Within SevenNet-0 (machine-learned potential), lead sulfide [P21/m] is found to have an average volume per atom of 32 Å³ per atom. In the lab, PbS (Fm-3m) shows a volume of 26.06 Å³/atom (250 K, diffraction).